Calculated properties

Within DFT (LDA), Sn2F3I (Cmcm) (uniaxially strained by +0.5% along [100]) is found to have a volume per atom of 21 Å³/atom. In the lab, unstrained Sn2F3I (Cmcm) shows a volume of 22.97 Å³/atom (diffraction). Within DFT (r2SCAN), ZnHgS2 (P3m1) (under 3 GPa) is found to have a volume per atom of 22 Å³/atom. Within DFT (r2SCAN), W3Sb7 (Im-3m) is found to have an electronic density of states near the Fermi level (within about 0.4 eV) of 0.785 states/eV per atom. Within vdW-DF-cx, SnZnAu2S4 (I-4) is found to have a volume per atom of 23 Å³/atom. Within DFT (r2SCAN), W3Ta3N4 (P4mm) (uniaxially strained by +0.75% along [001]) is found to have a calculated bandgap energy of 0.0 eV. SbO2 (I41/amd) was studied in SCAN (remark: doubtful: it includes the strain energy of another functional's geometry), where its structural energy difference relative to the C2/c form equals 309.1 meV/atom. Within DFT (LDA), PbAl2S4 (Cccm) (remark: doubtful) is found to have an orientationally averaged effective hole mass (harmonic average) of 0.728 m0. TiHfN (Pmn21) (biaxially strained by +2.4% in the (010) plane) was studied in PET-OMAD-S (machine-learned potential), where its volume per atom equals 14 Å³/atom. ZnCo3F8 (P2/m) (under uniaxial strain of +3% in the [010] direction, other dimensions fixed) was studied in DFT-PBE, where its maximum local spin moment equals 2.710 μB, its E_strain equals 5.162 meV/atom and its axial stress under uniaxial loading (tensile positive) equals 5.149 GPa. Within GW (G₀W₀@PBEsol), bismuth scandium oxide (R3c) (under 5 GPa) is found to have a calculated direct gap Eg,dir of 4.115 eV. Within HSE06@PBE, tungstia (Pm-3m) is found to have a calculated bandgap energy of 2.1 eV. As measured, WO3 (P21/c) has a band gap of 2.7 eV (n-type). Within DFT-PBEsol, MoRu2Al (Fm-3m) is found to have an a of 6.055 Å, a density of 9.724 g cm⁻³, an average distance from each atom to its closest neighbor of 2.622 Å, a minimum first-shell distance around Ru of 2.622 Å and a largest Ru–ligand distance in the first coordination shell of 2.622 Å. Mo6SbS8 (R-3) (+3% biaxial strain in the (0001) plane) was studied in GFN1-xTB (tight binding), where its electronic density of states near the Fermi level (within about 0.4 eV) equals 0.613 states/eV per atom, its E_strain equals 16.16 meV/atom and its mean biaxial stress (tension positive) equals 3.936 GPa. Within BLYP, Mn2YBaO5 (P4/mmm) (uniaxially strained by +1.2% along [001]) (remark: not the ground state) is found to have a magnetic moment per atom of 0.9 μB per atom. Experiment gives unstrained Mn2YBaO5 (P4/nmm) a saturation moment per atom of 0.1056 μB (powder, magnetization). Within DFT-PBE, SnLiSb (Cmc21) is found to have an electronic density of states near the Fermi level (within about 0.2 eV) of 0.288 states/eV per atom. wurtzite BAs (P63mc) (-1% biaxial strain in the (0001) plane) was studied in CHGNet 0.3.0 (machine-learned potential), where its volume per atom equals 14 Å³/atom. In the lab, unstrained BAs (F-43m) shows a volume of 13.63 Å³/atom (diffraction).